Simulation summary

crystal & space group & system & functional & remark & result & measured \\
\hline
monoclinic caesium tetraiodoferrate(III) (CsFeI4) & P21/c & substitutional Se on the I site (SeI) (site 4 of 4), 1 in 16 & DD-RSH-CAM & not the ground state & theoretical widest gap in the density of states around EF 2.328 eV; theoretical gap between the highest occupied and lowest unoccupied levels 2.328 eV; net spin magnetisation per cell 19 μ_B; largest local spin magnetic moment μ_spin 4.285 μ_B & - \\
orthorhombic Li3BrI2 & Imm2 & - & DFT-r2SCAN & - & theoretical widest gap in the density of states around EF 4.878 eV; theoretical gap between the highest occupied and lowest unoccupied levels 4.878 eV & - \\
zircon-type ZrSiO4 & - & substitutional C on the O site (CO), 1 in 24 & r²SCAN+rVV10 & - & theoretical widest gap in the density of states around EF 1.797 eV; theoretical gap between the highest occupied and lowest unoccupied levels 1.797 eV & undoped ZrSiO4 (I41/amd): band gap = 7.1 eV (estimate from synchrotron-excited luminescence spectra) \\
karrooite (MgTi2O5) & Cmcm & Ga substituting for Mg, 1 in 6 & DFT-HSE06 & doubtful: a hybrid seldom loses a moment, so this one has probably kept a false state from its start & theoretical widest gap in the density of states around EF 4.410 eV; theoretical gap between the highest occupied and lowest unoccupied levels 0.000 eV; net spin magnetisation per cell 0.000 μ_B; largest local spin magnetic moment μ_spin 0.000 μ_B & undoped MgTi2O5 (pseudobrookite, Cmcm): band gap = 3.4 eV \\
Hg4Zn3Te7 & Cm & - & DFT-HSE06 & - & theoretical widest gap in the density of states around EF 0.498 eV; theoretical gap between the highest occupied and lowest unoccupied levels 0.498 eV & - \\
trigonal VCsS2O8 & P-3 & - & EV93 & - & theoretical widest gap in the density of states around EF 1.914 eV; theoretical gap between the highest occupied and lowest unoccupied levels 0.481 eV & - \\
orthorhombic Ag2GeS3 & Cmc21 & substitutional In on the Ge site (InGe), 1 in 6 & DFT-HSE06 & - & theoretical widest gap in the density of states around EF 1.540 eV; theoretical gap between the highest occupied and lowest unoccupied levels 0.000 eV & undoped Ag2GeS3 (Cmc21): band gap = 1.98 eV (optical absorption edge) \\
RbSe & P31m & K replacing Rb (site 1 of 2), 1 in every 18 substituted & GW (G0W0@r²SCAN) & - & theoretical widest gap in the density of states around EF 2.947 eV; theoretical gap between the highest occupied and lowest unoccupied levels 2.947 eV & - \\